- GaBiTeSe [Cm]: optB86b-vdW (remark: doubtful: the gap is so narrow that the bands may be inverted) hole effective mass (harmonic mean over directions) 0.131 mₑ
- trigonal ordered ZnS0.25Se0.75 [P3m1, trigonal]: DFT-LDA calculated smallest valence-to-conduction band gap at the same k-point 1.308 eV
- orthorhombic PtNb2Si2 [Immm, orthorhombic], cell parameters taken from Nb2NiSi2: HSE DOS near E_F (about ±0.2 eV) 0.254 states/eV per atom
- orthorhombic Sn4SrSe5 [Immm, orthorhombic], uniaxial strain ∥ [010]: -1%: HISS mean atomic volume 27.8 Å^3/atom
- La5YO9 [P3m1]: r²SCAN formation energy per atom -3.69 eV/atom
- wolframite indium orthotantalate: GGA-PBEsol calculated energy band gap 3.64 eV
- trigonal Al3GaInScP6 [P3, trigonal]: DFT-LDA formation energy per atom -0.52 eV/atom
- tetragonal BaSr3AsBiO [I4mm, tetragonal]: HISS mean atomic volume 30.7 Å^3/atom
- orthorhombic W3Ta [Cmcm, orthorhombic]: MACE-MPA-0 (machine-learned potential) G_VRH 129.2 GPa, VRH Young's modulus 344.1 GPa, Poisson's ratio (Voigt–Reuss–Hill average) 0.331, isotropic aggregate V_P 5.277 km/s, aggregate shear-wave velocity V_S 2.650 km/s, θ_D^el 347.4 K
- hexagonal ScTe (scandium monotelluride) [P6_3/mmc, hexagonal], (0001) plane strained biaxially by -0.8%: HSE mean atomic volume 24.8 Å^3/atom [measured: unstrained ScTe (P63/mmc): volume 24.71 Å³/atom (293 K, diffraction)]
- trigonal AlYN2 [P3m1, trigonal], under uniaxial strain of +3% in the [1-100] direction, other dimensions fixed: QSGW calculated smallest valence-to-conduction band gap at the same k-point 3.938 eV
- rock salt lead monoselenide, (110) plane strained biaxially by +0.5%: rev-vdW-DF2 calculated smallest valence-to-conduction band gap at the same k-point 0.356 eV [measured: unstrained PbSe (rocksalt, Fm-3m): smallest direct gap 0.29 eV (300 K)]
- monoclinic Cu2Ag3 [C2/m, monoclinic]: optB88-vdW DOS near E_F (about ±0.4 eV) 0.275 states/eV per atom
- monoclinic PbSnO3 (lead metastannate) [C2/m, monoclinic]: r²SCAN mean atomic volume 15.0 Å^3/atom [measured: PbSnO3 (Fd-3m): volume 15.39 Å³/atom (diffraction)]
- cubic BiBa2O6 [Fm-3m, cubic]: MACE-MPA-0 (machine-learned potential) formation energy per atom -1.34 eV/atom
- La2O [P4/mmm]: WC mean atomic volume 22.2 Å^3/atom
- trigonal Y2BaS3 [P-3m1, trigonal]: SevenNet-l3i5 (machine-learned potential) frequency of the lowest Γ-point optical mode (negative values denote imaginary frequencies) 75.10 1/cm
- rhombohedral TaLi7O6 [R3, rhombohedral], (0001) plane strained biaxially by +2.4%: HISS calculated smallest valence-to-conduction band gap at the same k-point 7.104 eV
- rhombohedral Ge2HfN4 [R3m, rhombohedral]: HSEsol calculated energy band gap 2.17 eV
- monoclinic WF5 (tungsten(V) fluoride) [C2/c, monoclinic], (001) plane strained biaxially by +2.4%: r2SCAN+rVV10 (remark: without LO-TO splitting) highest Γ-point phonon frequency 727 1/cm [measured: unstrained WF5 (C2/m): highest zone-centre phonon 751 cm⁻¹ (powder, 295 K, ATR infrared spectroscopy)]
- cubic IrCu2Ti [Fm-3m, cubic]: PBEsol+DMFT largest long-lived d-shell local moment in the paramagnetic state 0.302 μ_B, maximum instantaneous local moment of a d shell 1.630 μ_B, quasiparticle mass enhancement 1.127
- InGaAsSb [I212121]: r²SCAN mean atomic volume 28.6 Å^3/atom
- tetragonal InAuRa2O4 [P4/mmm, tetragonal]: PBEsol+SOC calculated energy band gap 1.18 eV
- tetragonal Ga2Ca3O6 [I4/mmm, tetragonal]: GGA-PBEsol formation energy per atom -2.51 eV/atom